Simulation summary

Compound, Symmetry, Case, Method, Remark, Result, lab value
TaZr2Ge6, #21, -, GGA-PBEsol, -, density of states within about 0.2 eV of the Fermi level 0.304 states/eV per atom; shear modulus (Hill average) 104.7 GPa; Young's modulus (Hill average) 250.5 GPa; Poisson's ratio (Hill average) 0.197; longitudinal speed of sound in a polycrystal 5.645 km/s; transverse speed of sound in a polycrystal 3.469 km/s, -
CuAl3As2Se2, #115, -, PET-OMat-S (machine-learned potential), -, shear modulus (Hill average) 34.04 GPa; Young's modulus (Hill average) 87.01 GPa; elastic constant C11 120.1 GPa; elastic constant C12 27.60 GPa; elastic constant C13 49.67 GPa; elastic constant C33 93.55 GPa, -
SrRh2SiAs, #107, -, SG4, -, energy of formation -0.89 eV/atom, -
SrCa2SSe2, #71, (001) in-plane biaxial strain of -3.6%, DD-RSH-CAM+SOC, -, calculated band gap 3.25 eV, -
Na2YSbO4, #10, -, r2SCAN meta-GGA, -, density 4.763 g/cm³; mean distance to the nearest neighbour 2.347 Å; lattice constant a 5.849 Å; lattice constant b 3.413 Å; lattice constant c 5.942 Å; β of the conventional cell 109.5 °, -
Ag2CdGeS2Te2, #42, -, r2SCAN meta-GGA, -, volume 27.4 Å³/atom, -
AlB2-type zirconium diboride, #191, (10-10) in-plane biaxial strain of -1%, MACE-MPA-0 (machine-learned potential), -, lowest optical phonon at the zone centre (negative if imaginary) 413.6 cm⁻¹, -
PuCl3 (plutonium trichloride), #176, (0001) in-plane biaxial strain of +1.5%, GGA-PBEsol, doubtful, density of states within about 0.2 eV of the Fermi level 2.240 states/eV per atom; spin polarisation near the Fermi level 100 %, -
TiAs2S6, #146, (0001) in-plane biaxial strain of -0.75%, PET-OMAD-S+D3(BJ) (machine-learned potential), without LO-TO splitting, top optical phonon 413 cm-1, -
tetragonal YNbO4, I41/a, -, MACE-MPA-0 (machine-learned potential), -, volume 13.0 Å³/atom, YNbO4 (C2/c): volume = 12.22 Å³/atom (diffraction)
B20 nickel monosilicide, -, under uniaxial strain of +1.2% in the [111] direction, HSE06 hybrid DFT, -, calculated band gap 0.00 eV, "unstrained NiSi (Pnma): band gap = 0 eV (a metal, no gap)"
MgZn2O3, #36, -, r2SCAN meta-GGA, -, lowest optical phonon at the zone centre (negative if imaginary) 79.86 cm⁻¹; mean lattice thermal conductivity at 300 K 27.46 W/(m K); mean lattice thermal conductivity at 300 K with a single isotope of each element 29.41 W/(m K), -
ZnSiN2 (zinc silicon nitride), #166, "uniaxial ε_[0001] = +2.4%, ε_⊥ = 0", PET-MAD-S 1.6 (machine-learned potential), -, "energy relative to the unstrained cell 7.811 meV/atom; uniaxial stress, positive in tension 12.13 GPa", -
CuZn2Al, #119, -, PET-OMat-S (machine-learned potential), -, elastic constant C44 4.88 GPa; Poisson's ratio (Hill average) 0.441; longitudinal speed of sound in a polycrystal 4.060 km/s; transverse speed of sound in a polycrystal 1.321 km/s; elastic Debye temperature 184.8 K, -
Mn4Rh4BiSb3, P-43m, -, mBEEF, -, net moment 1.27 μB/atom, -
TaIr, #123, under uniaxial strain of +0.5% in the [100] direction, r2SCAN meta-GGA, -, volume 15.9 Å³/atom, unstrained TaIr (Pmma): volume = 15.47 Å³/atom (diffraction)
Mn4C5, #87, -, GGA-PBEsol, without LO-TO splitting, top optical phonon 690 cm-1, -
KAsS2, P-3m1, -, revPBE0, -, calculated smallest direct gap 3.024 eV; median energy of the optical transitions 4.918 eV, -
BiSCl, P21/m, -, vdW-DF-C09, without LO-TO splitting, top optical phonon 266 cm-1, -
ReB2 (rhenium diboride), #166, -, r2SCAN meta-GGA, -, density of states within about 0.2 eV of the Fermi level 0.270 states/eV per atom, -
RbIrS2, #166, -, r²SCAN+D3(BJ)-ATM, without LO-TO splitting, top optical phonon 350 cm-1, -
BaCuGa2, #166, -, revTPSS, doubtful: it includes the strain energy of another functional's geometry, energy of formation -0.31 eV/atom, -
Hf4Ti4BiAsSb2, #38, -, HSE03, -, density of states within about 0.4 eV of the Fermi level 0.508 states/eV per atom, -
In2Al3As5, I-4m2, at 3 GPa, r²SCANh, -, calculated band gap 2.13 eV, -